Computed values

rhombohedral Bi₂ScAlO₆ (space group R3, rhombohedral), -0.75% biaxial strain in the (0001) plane
functional: DFT (LDA)
calculated lowest direct band-gap energy E_dir: 2.932 eV

monoclinic Cd₄MgZnSe₅Te (space group Cm, monoclinic)
functional: r2SCAN0+SOC
calculated lowest direct band-gap energy E_dir: 2.460 eV

rhombohedral Pb₃ZnSTe₃ (space group R3m, rhombohedral)
functional: optB86b-vdW
remark: doubtful: the gap is so narrow that the bands may be crossed or inverted
calculated lowest direct band-gap energy E_dir: 0.519 eV

monoclinic BaMgPtO₃ (space group C2/m, monoclinic)
functional: vdW-DF2
calculated lowest direct band-gap energy E_dir: 0.944 eV

rhombohedral CdZn₄S₂Te₃ (space group R3m, rhombohedral), +1.6% biaxial strain in the (10-10) plane
functional: r2SCAN+SOC
calculated lowest direct band-gap energy E_dir: 0.533 eV

rhombohedral silver aluminum sulfide (space group R-3m, rhombohedral)
functional: DFT-HSE06
calculated lowest direct band-gap energy E_dir: 3.146 eV
experiment: AgAlS2 (chalcopyrite, I-42d): band gap 3.13 eV

rhombohedral copper(I) nitrate (space group R-3c, rhombohedral)
functional: DFT-r2SCAN
calculated lowest direct band-gap energy E_dir: 0.641 eV

tetragonal AuInI₄ (space group I-4, tetragonal)
functional: DFT-PBEsol
calculated lowest direct band-gap energy E_dir: 1.350 eV

RbInO2 (space group R-3m), on the lattice of KInO2
functional: r2SCAN+D4
calculated lowest direct band-gap energy E_dir: 3.342 eV

tungstenite (tungsten disulfide) (space group P6₃/mmc, hexagonal), +3.6% shear strain between [0001] and [11-20]
functional: LDA (VWN)
calculated lowest direct band-gap energy E_dir: 1.744 eV
experiment: unstrained WS2 (P63/mmc): smallest direct gap 1.97 eV (spectroscopic ellipsometry)

orthorhombic FrLiZnTeSe (space group C222₁, orthorhombic)
functional: DSH
calculated lowest direct band-gap energy E_dir: 3.166 eV

monoclinic Lu₂C₃N₆ (space group C2/m, monoclinic)
functional: HLE17
calculated lowest direct band-gap energy E_dir: 3.758 eV

trigonal LuHfSbO₆ (space group P312, trigonal)
functional: DFT (LDA)
calculated lowest direct band-gap energy E_dir: 3.122 eV

fergusonite LaNbO4 (space group C2/c)
functional: DFT-HSE06
calculated lowest direct band-gap energy E_dir: 5.434 eV
experiment: optical gap 4.35 eV (from a fit that allows for excitons, at an unstated temperature, by diffuse reflectance, on a powder)

monoclinic PtSeBr₂ (space group P2₁/m, monoclinic)
functional: DFT-HSE06
calculated lowest direct band-gap energy E_dir: 2.119 eV

alpha-lithium oxide, +2.4% biaxial strain in the (110) plane
functional: DFT-HSE06
calculated lowest direct band-gap energy E_dir: 6.785 eV

tetragonal CaRuO₄ (space group I4₁/a, tetragonal)
functional: DFT-HSE06
calculated lowest direct band-gap energy E_dir: 2.209 eV
largest on-site spin moment: 0.949 Bohr magnetons

tetragonal AgCuHgGeS₄ (space group I-4, tetragonal)
functional: DFT-HSE06
calculated lowest direct band-gap energy E_dir: 1.119 eV
directionally averaged hole effective mass (harmonic mean): 0.363 m₀

monoclinic KLa₂NbO₆ (space group C2/m, monoclinic), -1.5% biaxial strain in the (010) plane
functional: evGW0@r2SCAN
calculated lowest direct band-gap energy E_dir: 5.914 eV

NaLiCdO2 (space group C2/m)
functional: HSEsol
calculated lowest direct band-gap energy E_dir: 2.446 eV
G_VRH: 26.38 GPa
polycrystalline Young's modulus (Hill): 68.75 GPa
Poisson's ratio from the Hill-averaged bulk and shear moduli: 0.303
aggregate compressional wave velocity V_P: 4.511 km s⁻¹
aggregate shear-wave velocity V_S: 2.398 km s⁻¹

BaWN3 (space group C2/m)
functional: TASK
calculated lowest direct band-gap energy E_dir: 1.704 eV

rhombohedral MgSnSe₂ (space group R-3m, rhombohedral)
functional: BEEF-vdW
calculated lowest direct band-gap energy E_dir: 0.641 eV

trigonal Li₃Lu₂ScSe₆ (space group P-31m, trigonal)
functional: DFT-HSE06
calculated lowest direct band-gap energy E_dir: 3.168 eV

ZnPbF6 (space group R-3), +1% uniaxial strain along [1-100]
functional: GW (G0W0 from r2SCAN)
calculated lowest direct band-gap energy E_dir: 5.129 eV